Y3AlO6 (#146), at 9 GPa; hybrid DFT (HSE06); calculated direct gap Eg,dir: 6.224 eV
Na3Sc3Ga2N6 (#174), -0.8% biaxial strain in the (0001) plane; hybrid DFT (HSE06); calculated direct gap Eg,dir: 1.026 eV
Ag2MgSnSTe3 (#9), on the lattice of Ag2CdSnSTe3; mBJ; calculated direct gap Eg,dir: 0.537 eV
Pb3ZrTi2O9 (#123), at 1.5 GPa; hybrid DFT (HSE06); calculated direct gap Eg,dir: 2.749 eV
stannite CZGS (#121), +3% uniaxial strain along [001]; rSCAN; calculated direct gap Eg,dir: 0.833 eV; vs observed: unstrained Cu2ZnGeS4 (stannite, I-42m): band gap 2.25 eV (300 K, direct)
Ga2S2Te (I41md), -1% biaxial strain in the (110) plane; hybrid DFT (HSE06); calculated direct gap Eg,dir: 3.117 eV
PS (P-3m1); GW (G0W0@r2SCAN) (remark: doubtful); calculated direct gap Eg,dir: 0.695 eV
orthorhombic-I ZrO2 (Pbca), +0.8% biaxial strain in the (001) plane; hybrid DFT (HSE06); calculated direct gap Eg,dir: 5.508 eV; vs observed: unstrained ZrO2 (monoclinic, P21/c): smallest direct gap 5.3 eV (electron energy loss spectroscopy)
Sr3WS6 (#12); LMBJ; calculated direct gap Eg,dir: 1.043 eV
TlAlO2 (#46); DFT (r2SCAN); calculated direct gap Eg,dir: 3.207 eV
GaB2Sb3 (#44); CAM-B3LYP; calculated direct gap Eg,dir: 3.820 eV
ordered MgGa0.5Al1.5O4 (#160), +1.2% biaxial strain in the (10-10) plane; DD-RSH-CAM; calculated direct gap Eg,dir: 7.216 eV
TiSOCl6 (#2); HSE06+D3(BJ); calculated direct gap Eg,dir: 3.760 eV
C8H16N2O8S2 (P-1); vdW-DF-cx; calculated direct gap Eg,dir: 3.312 eV
davemaoite (calcium metasilicate) (#221), -0.75% biaxial strain in the (001) plane; hybrid DFT (HSE06); calculated direct gap Eg,dir: 7.036 eV; directionally averaged hole effective mass (harmonic mean): 0.873 m₀; E_strained − E_unstrained: 1.472 meV atom⁻¹; avg. in-plane stress (+ = tension): -3.204 GPa
Lu2Cu2SrPbS6 (#38), +0.75% uniaxial strain along [100]; HISS; calculated direct gap Eg,dir: 3.123 eV; directionally averaged hole effective mass (harmonic mean): 1.425 m₀